Simulation summary

Q: What does HSE06 give for AlSnTe3 in P-31m?
A: The computed min. direct gap is 1.297 eV.

Task: estimate the LAK result for trigonal Li2TiF6 in P-31m.
Answer: computed min. direct gap 5.235 eV

Task: estimate the TASK result for orthorhombic Ge3S2Se in Cmcm.
Answer: computed min. direct gap 0.757 eV

Q: What does r2SCAN give for GaAlN2 in R3m (+1% biaxial strain in the (10-10) plane)?
A: The computed min. direct gap is 2.891 eV.

Task: estimate the BLYP+U result for monoclinic SrHfV2O8 in C2/m.
Answer: computed min. direct gap 3.447 eV

Task: estimate the HSE06 result for InAl4P4As in R3m (+1% uniaxial strain along [1-100]).
Answer: computed min. direct gap 2.733 eV

Q: What does HSEsol give for orthorhombic BaCaBi2O4I2 in Amm2 (+3% (001) biaxial strain)?
A: The computed min. direct gap is 3.897 eV.

Q: What does HSE06 give for orthorhombic CdZn5Te6 in Pmm2?
A: The computed min. direct gap is 2.055 eV.

Task: estimate the optB86b-vdW result for Ca3GeF2 in Cmcm (on the lattice of Ca3SnF2).
Answer: computed min. direct gap 0.662 eV

Task: estimate the PBEsol result for LiNO3 in R-3c.
Answer: computed min. direct gap 3.390 eV

Task: estimate the HSE06 result for monoclinic Ag2In2S3Se in C2.
Answer: computed min. direct gap 1.379 eV

Q: What does PBEsol give for tetragonal La2ZnO4 in I4/mmm?
A: The computed min. direct gap is 1.502 eV.

Task: estimate the HSE06 result for Co2NiSi3P6 in C2 (+1.2% biaxial strain in the (010) plane) (remark: doubtful).
Answer: computed min. direct gap 0.508 eV

Task: estimate the HSE06 result for tetragonal Ga2MoWO8F2 in P-4m2 (uniaxially strained by +1.6% along [100], zero transverse strain).
Answer: computed min. direct gap 4.867 eV, strain energy Es 2.360 meV atom⁻¹ and longitudinal stress in uniaxial tension (+) or compression (−) 3.551 GPa

Q: What does TPSSh give for monoclinic HfSi2O6 in Cm?
A: The computed min. direct gap is 3.887 eV.

Task: estimate the RS-DDH result for rhombohedral AcOH in R-3m.
Answer: computed min. direct gap 5.557 eV

Q: What does LDA give for monoclinic GaScIn2N4 in Cm?
A: The computed min. direct gap is 1.560 eV.

Q: What does HSE06+D3(BJ) give for AgAuCl4 in C2/c (+1% biaxial strain in the (001) plane)?
A: The computed min. direct gap is 1.981 eV, the strain energy Es is 0.249 meV atom⁻¹ and the avg. in-plane stress (+ = tension) is 0.165 GPa.

Task: estimate the PBEsol+SOC result for tetragonal Li3AgBr2 in I4/mmm.
Answer: computed min. direct gap 0.344 eV

Task: estimate the B1WC result for rhombohedral SiGe in R-3m (+1.5% (0001) biaxial strain).
Answer: computed min. direct gap 0.998 eV

Q: What does r2SCAN give for wurtzite BeO in P63mc (+2% biaxial strain in the (10-10) plane, other dimensions held)?
A: The computed min. direct gap is 8.075 eV.
When unstrained BeO (wurtzite, P63mc) is measured, the band gap is 10.59 eV.

Task: estimate the DD-r2SCANH result for trigonal Cs6OPo2 in P-3m1.
Answer: computed min. direct gap 3.040 eV

Task: estimate the DD-r2SCANH+SOC result for rhombohedral Pb3Bi2Te6 in R-3m (remark: doubtful: the gap is so narrow that the bands may be crossed or inverted).
Answer: computed min. direct gap 0.025 eV

Q: What does DSH give for ferroelectric orthorhombic ZrO2 (+0.5% (010) biaxial strain)?
A: The computed min. direct gap is 6.608 eV.
In experiments on unstrained ZrO2 (monoclinic, P21/c), the smallest direct gap is 5.3 eV (electron energy loss spectroscopy).

Q: What does mBJ give for γ-Si3N4 in Fd-3m (+3% biaxial strain in the (111) plane)?
A: The computed min. direct gap is 4.016 eV.
Measurements on unstrained Si3N4 (c (cubic), Fd-3m) find a band gap of 4.8 eV.

Q: What does PBEsol0+SOC give for tetragonal CsRbCd2P2 in P4mm (-1.6% (001) biaxial strain)?
A: The computed min. direct gap is 1.891 eV, the strain energy Es is 3.165 meV atom⁻¹ and the avg. in-plane stress (+ = tension) is -1.183 GPa.

Task: estimate the B3LYP result for 3R-MoTe2 ((0001) plane strained biaxially by +3%, remaining dimensions unchanged).
Answer: computed min. direct gap 1.706 eV
When MoTe2 (P63/mmc) is measured, the smallest direct gap is 1.06 eV (roughly, as the A exciton's energy, at an unstated temperature, by spectroscopic ellipsometry, on exfoliated multilayer flakes).

Q: What does r2SCAN+D3(BJ) give for GePTe3 in R-3 (+3% biaxial strain in the (0001) plane) (remark: doubtful: it relaxed to a cell whose proportions differ from the given one's by over 8%)?
A: The computed min. direct gap is 0.610 eV.

Q: What does PBEsol0 give for monoclinic Mg2BeS3 in Cc (sheared by +1.5% between the [010] and [001] axes)?
A: The computed min. direct gap is 5.182 eV.

Task: estimate the HSE06 result for orthorhombic Al3GaSb2Bi2 in Fmm2 ([010] axis strained uniaxially by -3%).
Answer: computed min. direct gap 0.663 eV, strain energy Es 7.133 meV atom⁻¹ and longitudinal stress in uniaxial tension (+) or compression (−) -2.523 GPa

Q: What does PBEsol give for tetragonal BaTiN2 in P4/nmm?
A: The computed min. direct gap is 0.731 eV.

Task: estimate the PBEsol result for Al3AsSb2 in I-4m2 (-3% uniaxial strain along [001]).
Answer: computed min. direct gap 0.820 eV